Simulation summary

According to optB88-vdW, neutral antisite gold on the indium sublattice (Au_In) (site 4 of 4) in Au₇AgIn₆Sn₂ [Pmm2] (32-atom supercell, referenced to the pure elements) (remark: doubtful: it includes the strain energy of another functional's geometry) has an energy of formation of 0.58 eV.
At the LDA level, the TlSe-type KInS₂ (100) surface [I4/mcm] (thickness t = 15.4 Å) shows an electron affinity of 4.09 eV.
According to r2SCAN, MoFe₄ [I4/mmm] (remark: doubtful) has an electronic density of states near the Fermi level (within about 0.2 eV) of 0.734 states/eV per atom, a spin polarisation near the Fermi level of -0.68 % and a largest single-site spin moment (m_max) of 2.697 μB.
At the OFR2 level, a neutral N interstitial in TaVN [P3m1] (27-atom cell) shows an electronic density of states near the Fermi level (within about 0.4 eV) of 0.576 states/eV per atom.
According to HSE06, Au3CuSn3 [R-3] has an electronic density of states near the Fermi level (within about 0.4 eV) of 0.290 states/eV per atom.
When ScAgO2 (R-3m) is measured, a = 3.211, c = 18.538 Å (3-layer polytype, powder). According to HSE06, delafossite ScAgO₂ [R3̄m] has a unit cell dimension a of 3.217 Å, a unit-cell edge length c of 18.55 Å, a ρ of 5.540 g cm⁻³, a mean nearest-neighbour distance of 2.085 Å and a minimum nearest-neighbour distance of 2.075 Å.
At the HSE06 level, the MgCdSe₂ (010) surface [Cm] (thickness t = 4.3 Å) shows a VBM depth below vacuum of 6.69 eV.
According to HSE06, Ge substituting for Ga (site 2 of 2) in InGa2P3 [P-4m2] (1 in 16) has a calculated maximum bandgap in the neighbourhood of the Fermi energy of 1.310 eV and a calculated HOMO-LUMO gap of 0.000 eV.
According to AM05, a substitutional cadmium impurity at the niobium site (Cd_Nb) in cubic BaNbO₃ (substitution level 1/8) (remark: doubtful: it includes the strain energy of another functional's geometry) has a substitutional energy of 3.38 eV.
At the PBEsol level, a substitutional silver impurity at the rhodium site (Ag_Rh) in ScRhPtSn [I4̄m2] (substitution level 1/8) shows an electronic density of states near the Fermi level (within about 0.4 eV) of 0.511 states/eV per atom.
According to r2SCAN, the (110) surface of Mg2ScPd [F-43m] (9.4 Å film) has a mean nearest-neighbour distance of 2.700 Å, a vertical distance between the film's topmost and bottommost nuclei of 9.149 Å and a minimum nearest-neighbour distance of 2.597 Å.
As measured, undoped Sr2SnO4 (Cmce) has an optical gap of 4.6 eV (roughly, at an unstated temperature, by optical absorption). According to evGW@r2SCAN, a neutral Sr interstitial in Sr2SnO4 [Pbam] (28-atom cell) (remark: doubtful) has a calculated maximum bandgap in the neighbourhood of the Fermi energy of 1.634 eV.
At the PBEsol level, a substitutional manganese impurity at the scandium site (Mn_Sc) in MgSc₂Ir [Fm3̄m] (substitution level 1/16) shows a substitutional energy of 1.43 eV.
According to r2SCAN, neutral antisite bismuth on the silver sublattice (Bi_Ag) in Cs₄Ag₂PBi [Amm2] (32-atom supercell, referenced to the pure elements) has an energy of formation of 0.41 eV.
According to HISS, Co₄BC [Fdd2] has a cell volume per atom of 8.7 Å³/atom.
At the PET-OMat-S (machine-learned potential) level, a substitutional manganese impurity at the nickel site (Mn_Ni) in Ti₂Ni₂Zn₃ [R3̄m] (substitution level 1/8) shows a substitutional energy of 1.11 eV.